First-principles data

Zn3HgTe4 in Amm2 (ordered Imm2 structure) was studied in PBE+D4 (remark: doubtful: it includes the strain energy of another functional's geometry), where its ΔE relative to the P-43m configuration equals 4.570 meV per atom.

In4GaAlN6 in P3m1 was studied in GFN1-xTB (tight binding), where its average volume per atom equals 15.7 Å^3/atom.

HfW2MoN2 in P4mm was studied in DFT (LDA), where its E_f equals -0.90 eV/atom.

Pb2TiNbSe6 in P-3m1 was studied in DFT-PBEsol, where its average volume per atom equals 23.9 Å^3/atom.

GdYPt2Sn2 in R3m (using the GdYPt2Bi2 cell parameters) was studied in DFT-PBEsol, where its magnetization M equals 1.25 μB per atom.

Within mBJ, ScGaAl6N8 in C2/m (+1.5% biaxial strain parallel to (100)) is found to have an electron effective mass m* of 0.86 m0.

Within MEAM (force field), wurtzite AlN in P63mc (+2% uniaxial strain parallel to [11-20]) (remark: without LO-TO splitting) is found to have an ω_max(Γ) of 810 1/cm. Experiment gives AlN (F-43m) a highest zone-centre phonon of 646 cm⁻¹ (film, infrared spectroscopic ellipsometry).

Na4AgF3Br2 in Immm (+2% strain along [010], no Poisson relaxation) was studied in PET-MAD-S 1.6+D3(BJ) (machine-learned potential), where its strain energy E_s equals 1.370 meV per atom and its uniaxial normal stress (compression negative) equals 1.181 GPa.

Within DFT-PBE, a 2D slab of MoSeTe is found to have an E_f of -0.46 eV/atom.

Within PBE+D3(BJ), TiSn2Se6 in P-3m1 is found to have an E_f of -0.59 eV/atom.

Co3Ni2Si10 in Immm was studied in DFT-PBE, where its first-shell Ni bond distance (max.) equals 2.378 Å.

LiInO2 in I41/amd (-2% uniaxial strain along [001]) was studied in DFT-PBEsol, where its lowest q = 0 optical phonon frequency ν_opt (minus sign if imaginary) equals 140.1 1/cm.

Within DFT-PBEsol, PdZnAl in F-43m is found to have a bulk elastic modulus of 112 GPa.

Within DFT-PBE, TaNbCN in Pmm2 (remark: doubtful: it includes the strain energy of another functional's geometry) is found to have an E_f of -0.72 eV/atom.

Ti2SiGe in C2/m (-1% biaxial strain parallel to (001)) was studied in DFT-PBEsol, where its calculated bandgap equals 0.00 eV.

Li2AuSn in F-43m was studied in SCAN, where its average volume per atom equals 16.4 Å^3/atom. In experiments on it, the volume is 16.68 Å³/atom (diffraction).

Within DFT-PBE, Hf2WTaO8 in Cmmm (-1% biaxial strain in the (001) plane) is found to have an average DOS within approximately ±0.4 eV of the Fermi level of 0.510 states/eV per atom.

Within DFT-PBEsol, GeTiO3 in Amm2 is found to have a calculated lowest direct band-gap energy E_dir of 2.346 eV.

MnZrO3 in R3c was studied in DFT (LDA), where its calculated lowest direct band-gap energy E_dir equals 1.698 eV.

W2NbCrN4 in P3m1 (-2% biaxial strain parallel to (0001)) was studied in PET-OMat-S (machine-learned potential), where its strain energy E_s equals 17.07 meV per atom and its mean biaxial stress (tension positive) equals -13.88 GPa.

GeSiO4 in P2/c was studied in DFT-PBE, where its direction-averaged hole mass m_h (harmonic mean) equals 1.060 m0.

La3Ge2N3O4 in Immm was studied in MACE-MPA-0 (machine-learned potential), where its average volume per atom equals 13.1 Å^3/atom.

SnAl7 in P4/mmm (using the GaAl7 cell parameters) was studied in optB86b-vdW, where its average DOS within approximately ±0.2 eV of the Fermi level equals 0.392 states/eV per atom.

In2PSb in P-4m2 (P-4m2 order with 67% unlike pairs) was studied in DFT-PBE, where its ΔE relative to the Pmm2 configuration equals 3.522 meV per atom.

Within DFT-PBEsol, RuSi2 in Fm-3m (on the lattice of NiSi2) is found to have an average DOS within approximately ±0.2 eV of the Fermi level of 0.618 states/eV per atom and a ⟨v_F⟩ of 6.284 10⁵ m/s.

PbRuPAs in P3m1 was studied in DFT-PBEsol, where its E_f equals 0.11 eV/atom.

FeCoB in Amm2 (+3% uniaxial strain parallel to [100]) was studied in DFT-PBE, where its unit-cell parameter a equals 7.310 Å, its cell length b equals 4.170 Å, its c-axis lattice parameter equals 7.042 Å, its theoretical density equals 7.772 g/cc, its nearest-neighbor distance averaged over all atoms equals 2.106 Å and its minimum first-shell distance around Fe equals 2.139 Å.

Within MACE-MPA-0 (machine-learned potential), Li2TaNbO6 in R3 (+0.75% biaxial strain parallel to (0001)) is found to have a strain energy E_s of 0.802 meV per atom and a mean biaxial stress (tension positive) of 1.545 GPa.

Within DFT-PBEsol, VSi5C6 in P-4m2 (+2.25% uniaxial strain parallel to [001]) is found to have an average DOS within approximately ±0.4 eV of the Fermi level of 0.216 states/eV per atom, a strain energy E_s of 4.430 meV per atom and a uniaxial normal stress (compression negative) of 6.366 GPa.

InCuH2O2 in C2 was studied in DFT-PBEsol, where its unit-cell parameter a equals 8.342 Å, its c-axis lattice parameter equals 2.854 Å, its theoretical density equals 5.167 g/cc, its nearest-neighbor distance averaged over all atoms equals 1.368 Å and its β (conventional cell) equals 90.66 deg.

cubic SrTiO3 in Pm-3m (+3% uniaxial strain along [001]) was studied in DFT-PBE, where its lowest q = 0 optical phonon frequency ν_opt (minus sign if imaginary) equals -238.0 1/cm.

Within DFT (LDA), In2SSe2 in P-3m1 is found to have a lowest q = 0 optical phonon frequency ν_opt (minus sign if imaginary) of -123.2 1/cm.